aluminum chloride, Ge substitutional on Al in a sheet, with 12.5% germanium | DFT-PBEsol | ionization energy: 6.28 eV
ordered Hf0.5Zr0.5O2 (space group P-4m2, tetragonal), biaxially strained by -0.75% in the (001) plane | DFT (LDA) | lattice constant a: 3.518 Å | lattice constant c: 5.109 Å
cubic gallium nitride | DFT (r2SCAN) | volume: 11.4 Å³/atom; vs lab value: GaN (P63mc): volume 11.52 Å³/atom (diffraction)
WGeSi (space group I4mm, tetragonal), (110) face, thickness t = 4.6 Å | DFT-PBE (remark: doubtful: it includes the strain energy of another functional's geometry) | surface energy: 1.84 J/m2
TaPO5 (space group P4/nmm, tetragonal) | WC (remark: doubtful) | hole mass (harmonic mean over directions): 1.826 m_e
MoAl12 (space group Im-3, cubic) | DFT-PBE | density of states within about 0.4 eV of the Fermi level: 0.335 states/eV per atom
Hf6NbVN8 (space group P2/m) | DFT-PBEsol | formation energy: -1.77 eV/atom
CSi5 (space group P3m1, trigonal) | DFT-PBEsol | density of states within about 0.4 eV of the Fermi level: 0.107 states/eV per atom
LiGaSe2 (space group R3m) | DFT-PBE (remark: doubtful) | shear modulus (Hill average): 13.26 GPa | Young's modulus (Hill average): 34.96 GPa | elastic constant C11: 62.97 GPa | elastic constant C12: 33.02 GPa | elastic constant C13: 15.52 GPa | elastic constant C33: 44.51 GPa
CoCuRh4O8 (space group F-43m) | CHGNet 0.3.0 (machine-learned potential) | transverse speed of sound in a polycrystal: 2.034 km/s | elastic Debye temperature: 303.8 K
ordered Y3Al0.5Ga0.5C (space group Fm-3m, cubic), neutral Ga antisite on the Y site, 30-atom cell, chemical potentials of the pure elements | DFT (r2SCAN) | formation energy: 2.07 eV
alpha2-trititanium aluminide, Hf substitutional on Ti, -2.25% biaxial strain in the (0001) plane, 1/18 doping | DFT-PBEsol | lattice constant a: 5.555 Å | lattice constant c: 4.695 Å | mean distance from the doped site to its 12 nearest neighbours: 2.845 Å | change in volume per atom: 0.743 %
ordered Sn1.5Ge0.5C (space group P3m1, trigonal), (11-20) face, thickness t = 5.7 Å | DFT-PBE | density of states within about 0.2 eV of the Fermi level: 0.329 states/eV per atom
SrPtGe3 (space group I4mm, tetragonal), neutral missing Pt atom, 25-atom cell, chemical potentials of the pure elements | MACE-MPA-0 (machine-learned potential) | formation energy: 2.30 eV
CuAlTi2O6 (space group R3, rhombohedral), neutral missing O atom (site 1 of 2), 40-atom cell, chemical potentials of the pure elements | DFT (r2SCAN) | formation energy: 5.35 eV
zinc telluride (space group R3m, rhombohedral), biaxially strained by +2% in the (111) plane | DFT-PBE | lattice constant a: 4.458 Å | lattice constant c: 10.54 Å
germanium telluride, (100) film, thickness: approx. 12 Å | DFT (LDA) | electron affinity: 3.99 eV
D03 Fe3Co (space group Fm-3m, cubic) | DFT (LDA) | computed band gap: 0.00 eV
ordered GeS0.5Se0.5 (space group Pm, monoclinic), sheet, layer count 1 | rev-vdW-DF2 | ionization energy: 4.80 eV; vs lab value: GeS0.5Se0.5 (alloy, Pnma): ionisation energy 5.6 eV (XPS)
AlBN2 (space group Pmc21, orthorhombic) | AM05 | formation energy: -1.26 eV/atom
Ta3Al5 (space group Pmmm), Sn substituting for Al (site 1 of 4), 10% Sn | DFT-PBE | density of states within about 0.4 eV of the Fermi level: 0.529 states/eV per atom
TaTi2Se6 (space group C2/m, monoclinic), sheet, layer count 1 | r²SCAN+rVV10 | cleavage energy: 0.35 J/m2
TiTaNbC3 (space group P3m1, trigonal), neutral missing Ta atom, 24-atom cell, chemical potentials of the pure elements | PBE+rVV10L (remark: doubtful: it includes the strain energy of another functional's geometry) | formation energy: 5.60 eV
defect chalcopyrite zinc gallium telluride, neutral missing Ga atom (site 2 of 2), 35-atom cell, chemical potentials of the pure elements | DFT-PBE | formation energy: 2.08 eV